{"compound": "NaHI2", "space_group": "I4/mcm", "method": "GGA-PBEsol", "mean electronic relative permittivity": 4.233, "long-wavelength refractive index (mean over directions)": 2.058, "birefringence (extraordinary less ordinary index)": -0.348}
{"compound": "Rb₂NbSeCl₅", "space_group": "I4mm, No. 107", "system": "external pressure of 6 GPa", "method": "GGA-PBEsol", "remark": "doubtful", "mean electronic relative permittivity": 5.132, "long-wavelength refractive index (mean over directions)": 2.265}
{"compound": "Ba₅P₄ (barium phosphide)", "space_group": "Cmce, No. 64", "system": "ε_biax = +3% in the (001) plane", "method": "r²SCAN", "mean electronic relative permittivity": 8.019, "long-wavelength refractive index (mean over directions)": 2.832}
{"compound": "zinc-blende BeSe", "space_group": "F-43m", "method": "PBEsol+D3(BJ)", "mean electronic relative permittivity": 6.165, "long-wavelength refractive index (mean over directions)": 2.483, "birefringence (extraordinary less ordinary index)": 0.000, "measured": "electronic permittivity = 6.1"}
{"compound": "ordered ZnSn₀.₅Si₀.₅O₃", "space_group": "R3, No. 146", "method": "LDA", "mean electronic relative permittivity": 4.332, "long-wavelength refractive index (mean over directions)": 2.081, "birefringence (extraordinary less ordinary index)": -0.029}
{"compound": "BaSrSeSO₈", "space_group": "P3m1, No. 156", "method": "r2SCAN+D3(BJ)-ATM", "mean electronic relative permittivity": 2.449, "long-wavelength refractive index (mean over directions)": 1.565, "birefringence (extraordinary less ordinary index)": -0.021}
{"compound": "BiInO₂S", "space_group": "P4mm, No. 99", "system": "constrained to the BiGaO₂S lattice", "method": "LDA", "mean electronic relative permittivity": 7.189, "long-wavelength refractive index (mean over directions)": 2.681, "birefringence (extraordinary less ordinary index)": -0.348}
{"compound": "In₂Al₃GaP₆ (indium aluminum gallium phosphide)", "space_group": "P1, No. 1", "method": "r²SCAN", "mean electronic relative permittivity": 8.370, "long-wavelength refractive index (mean over directions)": 2.893}
{"compound": "ordered In₀.₅Ga₀.₂₅Al₀.₂₅Se", "space_group": "C2, No. 5", "system": "+4.5% biaxial strain in (001), no Poisson relaxation", "method": "r²SCAN", "mean electronic relative permittivity": 7.580, "long-wavelength refractive index (mean over directions)": 2.753}
{"compound": "FrCsKLaI₆", "space_group": "F4̄3m, No. 216", "method": "r²SCAN", "mean electronic relative permittivity": 2.999, "long-wavelength refractive index (mean over directions)": 1.732, "birefringence (extraordinary less ordinary index)": 0.000}
{"compound": "SrAg₂Se₂ (strontium silver selenide)", "space_group": "P3̄m1, No. 164", "method": "HLE16", "mean electronic relative permittivity": 5.326, "long-wavelength refractive index (mean over directions)": 2.308}
{"compound": "wurtzite-stannite MgCu₂SiSe₄", "method": "GGA-PBEsol", "remark": "doubtful", "mean electronic relative permittivity": 8.399, "long-wavelength refractive index (mean over directions)": 2.898}
{"compound": "Mg₂Cd₄ZnTe₇ (magnesium cadmium zinc telluride)", "space_group": "R3m, No. 160", "method": "GGA-PBEsol", "remark": "doubtful", "mean electronic relative permittivity": 7.863, "mean lattice thermal conductivity at 300 K [W/(m K)]": 3.893, "lattice thermal conductivity across the c axis at 300 K [W/(m K)]": 4.151, "lattice thermal conductivity along the c axis at 300 K [W/(m K)]": 3.377, "mean lattice thermal conductivity at 300 K with a single isotope of each element [W/(m K)]": 3.960, "long-wavelength refractive index (mean over directions)": 2.804}
{"compound": "BaSrZr2O6", "space_group": "R3", "method": "r2SCAN+D3(BJ)", "mean electronic relative permittivity": 3.860, "long-wavelength refractive index (mean over directions)": 1.965, "birefringence (extraordinary less ordinary index)": -0.101}
{"compound": "CsRb₂InBr₄ (cesium rubidium indium bromide)", "space_group": "P2/m, No. 10", "system": "+1.2% uniaxial deformation along [010]", "method": "GGA-PBEsol", "mean electronic relative permittivity": 3.161, "long-wavelength refractive index (mean over directions)": 1.778}
{"compound": "K2CdSnCl6", "space_group": "R-3", "method": "GGA-PBEsol", "mean electronic relative permittivity": 3.722, "long-wavelength refractive index (mean over directions)": 1.929}